Computed values

Compound & Space group & Case & measured & Theory & Remark & Shear modulus of a randomly oriented polycrystal [GPa] & Young's modulus (isotropic average) [GPa] & Aggregate Poisson's ratio & Elastic constant C11 [GPa] & Elastic constant C12 [GPa] & Elastic constant C13 [GPa] \\
\hline
MAX-phase V2GeC & - & - & - & DFT (LDA) & - & 116 & 294 & 0.267 & 328 & 142 & 159 \\
rock-salt lanthanum monotelluride & - & - & - & optB86b-vdW & - & 22.8 & 60.7 & 0.331 & 156 & 11.7 & 11.7 \\
delta′-Al3Li & Pm-3m & - & - & DFT (LDA) & - & 46.8 & 115 & 0.227 & 143 & 33.6 & 33.6 \\
tetragonal FeBaSi4O10 & P4/ncc & - & - & B3LYP & - & 30.0 & 80.4 & 0.342 & 176 & 79.0 & 52.4 \\
EuIrGe3 & I4mm & - & - & r²SCAN+D3 & - & 49.9 & 130 & 0.298 & 183 & 54.3 & 76.7 \\
uvarovite (Cr2Ca3Si3O12) & - & - & shear modulus 92 GPa (uvarovite garnet), C11 304 GPa (uvarovite, garnet, single crystal, 298 K), C12 91 GPa (uvarovite, garnet, single crystal, 298 K) & HSEsol & - & 99.2 & 249 & 0.254 & 324 & 91.1 & 91.1 \\
chromium germanium carbide MAX phase & - & - & shear modulus 80 GPa (ultrasound), Young's modulus 245 GPa, Poisson's ratio 0.29 (ultrasound) & BLYP & - & 71.6 & 186 & 0.297 & 240 & 118 & 96.8 \\
hP12-tungsten diboride & P63/mmc & - & - & vdW-DF3-opt2 & - & 224 & 547 & 0.222 & 600 & 150 & 196 \\
rock-salt EuSe & Fm-3m & - & C11 116 GPa (cubic, 77 K), C12 12 GPa (cubic, 77 K) & optB86b-vdW & - & 34.6 & 83.9 & 0.215 & 134 & 6.8 & 6.8 \\
α-gadolinium metal & - & - & shear modulus 22.3 GPa, Young's modulus 56.3 GPa, Poisson's ratio 0.259 (α (hcp)), C11 67.8 GPa (hexagonal, single crystal, 298 K), C12 25.59 GPa (quoted from Palmer), C13 20.73 GPa (single crystal, 300 K) & DFT-r2SCAN & - & 25.5 & 62.5 & 0.225 & 75.9 & 26.3 & 14.6 \\
hcp Tb & P63/mmc & - & shear modulus 22.9 GPa (hcp), Young's modulus 57.5 GPa (hcp), Poisson's ratio 0.261, C11 69.2 GPa (single crystal), C12 24.98 GPa (α, close-packed hexagonal, single crystal, 300 K), C13 21.8 GPa (single crystal) & r²SCAN0 & perhaps far from converged in the k-mesh & 33.8 & 80.5 & 0.191 & 91.7 & 27.1 & 14.2 \\
rhombohedral K2CaC2O6 & R-3m & - & - & revPBE & - & 16.7 & 41.5 & 0.247 & 87.5 & 22.2 & 9.5 \\
α-iron sesquioxide & - & - & shear modulus 91 GPa (hematite, 298 K), Young's modulus 275 GPa (hematite), Poisson's ratio 0.308 (hematite, polycrystal, 298 K, ultrasonic interferometry), C11 355.9 GPa (single crystal, 298 K, ultrasonic) & B3LYP & - & 85.3 & 224 & 0.316 & 348 & 162 & 128 \\
rock-salt samarium monotelluride & - & 4f electrons not frozen in the core & - & PBE0 & - & 23.0 & 56.4 & 0.223 & 85.4 & 8.3 & 8.3 \\
BaSO4 & Pnma & - & shear modulus 22.8 GPa (barite, 298 K, Voigt-Reuss-Hill average), Young's modulus 57.8 GPa (barite, polycrystal, natural massive barite), Poisson's ratio 0.32 (barite, isotropic polycrystal average) & HSE06+D3 & - & 20.9 & 56.2 & 0.344 & 99.8 & 53.8 & 36.0 \\
Bi2Ge3O9 & P63/m & - & - & RPBE & - & 21.5 & 48.4 & 0.123 & 62.7 & -0.6 & 7.2 \\
thiospinel zinc thiochromite & - & - & - & RPBE & - & 39.1 & 101 & 0.286 & 121 & 56.9 & 56.9 \\
Cr & Im-3m & - & shear modulus 115 GPa (293 K, isotropic aggregate), Young's modulus 279 GPa (300 K, bulk), Poisson's ratio 0.21 (polycrystal, 295 K), C11 346 GPa (single crystal), C12 67.8 GPa (bcc, single crystal, 298 K, adiabatic) & OFR2 & - & 137 & 317 & 0.162 & 414 & 27.3 & 27.3 \\
cubic strontium nitrate (Sr(NO3)2) & Pa-3 & - & shear modulus 13.8 GPa (298 K, Hill average of single-crystal elastic constants), Young's modulus 36 GPa (298 K, Hill average of single-crystal elastic constants), Poisson's ratio 0.302 (298 K, Hill average of single-crystal elastic constants), C11 42.55 GPa (293 K, ultrasonic), C12 29.2 GPa (at 293 K) & optB86b-vdW & - & 14.0 & 37.2 & 0.331 & 47.7 & 31.2 & 31.2 \\
cubic niobium metal (Nb) & Im-3m & - & shear modulus 37.5 GPa (bcc), Young's modulus 105 GPa (bcc), Poisson's ratio 0.397 (293 K, isotropic aggregate), C11 245.5 GPa (single crystal, 298 K), C12 132 GPa (bcc) & revPBE & - & 27.5 & 78.2 & 0.422 & 238 & 130 & 130 \\
colquiriite lithium calcium hexafluoroaluminate & - & - & Young's modulus 110 GPa (single crystal) & HSEsol & - & 39.5 & 101 & 0.274 & 124 & 45.0 & 54.4 \\
zinc-blende boron arsenide & - & - & shear modulus 128 GPa (cubic), Young's modulus 388 GPa (cubic, single crystal), Poisson's ratio 0.22 (cubic), C11 291 GPa (single crystal, 295 K, picosecond interferometry), C12 79.5 GPa (zinc blende, single crystal, from C11 and literature bulk modulus) & revTPSS & - & 129 & 295 & 0.148 & 278 & 70.6 & 70.6 \\
PbF2 & Fm-3m & - & shear modulus 22.43 GPa (fluorite, 298 K, Hill average of single-crystal elastic constants, resonance), Young's modulus 60.6 GPa (β), Poisson's ratio 0.334 (fluorite, 298 K, Hill average of single-crystal elastic constants, resonance), C11 88.8 GPa (cubic, single crystal, 300 K), C12 47.2 GPa (cubic, single crystal, 300 K) & DFT-r2SCAN & - & 24.7 & 66.9 & 0.356 & 113 & 59.2 & 59.2 \\
zinc-blende indium(III) arsenide & F-43m & - & shear modulus 28 GPa, Young's modulus 74 GPa, Poisson's ratio 0.3, C11 83.4 GPa (cubic, single crystal, 298 K), C12 45.3 GPa & r²SCAN+D4 & - & 29.0 & 74.8 & 0.290 & 84.2 & 46.8 & 46.8 \\
orthorhombic cesium tetrachlorocuprate(II) (Cs2CuCl4) & Pnma & - & - & HSE06+D3 & - & 4.36 & 11.9 & 0.371 & 27.7 & 7.0 & 12.0 \\
A15 trichromium silicide & - & - & shear modulus 137 GPa, Young's modulus 350 GPa, Poisson's ratio 0.286, C11 416 GPa, C12 98.7 GPa & DFT-r2SCAN & - & 161 & 354 & 0.100 & 386 & 28.4 & 28.4 \\
rhombohedral antimony & - & - & shear modulus 20.7 GPa (A7), Young's modulus 80 GPa (293 K), Poisson's ratio 0.33 (rhombohedral, polycrystal, derived from measured elastic moduli), C11 101.3 GPa (single crystal, 295 K), C12 30.9 GPa (single crystal, 298 K), C13 26.4 GPa (single crystal, 298 K) & revPBE+D3 & - & 35.9 & 87.2 & 0.215 & 113 & 24.6 & 32.8 \\
tetragonal In5CoCe & P4/mmm & - & - & AM05 & - & 46.2 & 116 & 0.254 & 140 & 44.2 & 49.3 \\
gahnite (zinc aluminate) & - & - & shear modulus 95.1 GPa (gahnite, Voigt-Reuss-Hill average, Brillouin scattering), Young's modulus 230 GPa (ceramic), C11 295 GPa (spinel, single crystal, 298 K, Brillouin scattering), C12 163 GPa (spinel, single crystal, 298 K, Brillouin scattering) & SCAN & - & 112 & 286 & 0.280 & 312 & 168 & 168 \\
Al & Fm-3m & - & shear modulus 26 GPa (typical value), Young's modulus 70.3 GPa (isotropic), Poisson's ratio 0.35 (polycrystal, 295 K), C11 108 GPa (fcc, single crystal, 298 K), C12 63 GPa (single crystal, 300 K) & rev-vdW-DF2 & - & 28.0 & 74.9 & 0.336 & 110 & 59.4 & 59.4 \\
rock-salt tantalum monocarbide & Fm-3m & - & shear modulus 221 GPa, Young's modulus 560 GPa, Poisson's ratio 0.24 (face centered cubic), C11 595 GPa (B1, single crystal, ultrasonics), C12 150 GPa (B1, single crystal, neutron data) & r²SCANh & - & 242 & 590 & 0.219 & 786 & 132 & 132 \\
tetragonal terbium orthophosphate (TbPO4) & I41/amd & - & - & DFT-r2SCAN & - & 64.7 & 170 & 0.315 & 287 & 30.9 & 102 \\